Simulation summary

## Cs4HSeBr (I4mm)
r2SCAN results
r2SCAN gap without SOC: 2.46 eV

## trigonal F6HgLiTl (#163)
r2SCAN results
r2SCAN gap without SOC: 2.21 eV

## tetragonal InTe2Tl (#140)
r2SCAN results
r2SCAN gap without SOC: 0.73 eV
experiment: band gap 0.86 eV (indirect)

## Li5ScO4 (P2/m)
r2SCAN results
r2SCAN gap without SOC: 4.47 eV

## trigonal B2Br8CsRb (#147)
r2SCAN results
r2SCAN gap without SOC: 5.34 eV

## monoclinic CsO2RbSSi (#12)
r2SCAN results
r2SCAN gap without SOC: 4.15 eV

## monoclinic CCl2OS (#14)
r2SCAN results
r2SCAN gap without SOC: 3.29 eV

## monoclinic Cs2O4SrTh (#10)
r2SCAN results
r2SCAN gap without SOC: 2.77 eV

## BaAu2Te2 (Pnma)
r2SCAN results
r2SCAN gap without SOC: 0.50 eV

## triclinic Zn(IO3)2·2H2O (#2)
r2SCAN results
r2SCAN gap without SOC: 3.75 eV

## monoclinic C12H18O2S (#5)
r2SCAN results
r2SCAN gap without SOC: 3.61 eV

## monoclinic CdClSe (#10)
r2SCAN results
r2SCAN gap without SOC: 1.75 eV

## monoclinic HO4SeTl (#11)
r2SCAN results
r2SCAN gap without SOC: 4.24 eV

## rhombohedral Na2O6PoTi (#146)
r2SCAN results
r2SCAN gap without SOC: 1.89 eV

## monoclinic AlAuS2 (#13)
r2SCAN results
r2SCAN gap without SOC: 0.93 eV

## ZnS (P3m1)
r2SCAN results
r2SCAN gap without SOC: 2.73 eV
experiment: ZnS (zincblende, F-43m): band gap 3.68 eV (300 K)

## trigonal H2S2Sr (#164)
r2SCAN results
r2SCAN gap without SOC: 3.84 eV

## cubic Cu3MgScSe4 (#215)
r2SCAN results
r2SCAN gap without SOC: 1.57 eV

## BaSeS3 (P21/m)
r2SCAN results
r2SCAN gap without SOC: 1.33 eV

## cubic Br6IrKRb2 (#225)
r2SCAN results
r2SCAN gap without SOC: 2.02 eV

## monoclinic B2Cd3O8Pt (#12)
r2SCAN results
r2SCAN gap without SOC: 2.00 eV

## monoclinic C12H8O4 (#15)
r2SCAN results
r2SCAN gap without SOC: 2.39 eV

## monoclinic Cl6GaIr (#5)
r2SCAN results
r2SCAN gap without SOC: 2.57 eV

## monoclinic CuO3Ta (#12)
r2SCAN results
r2SCAN gap without SOC: 1.79 eV
experiment: CuO3Ta (R-3c): band gap 2.23 eV (powder, diffuse reflectance)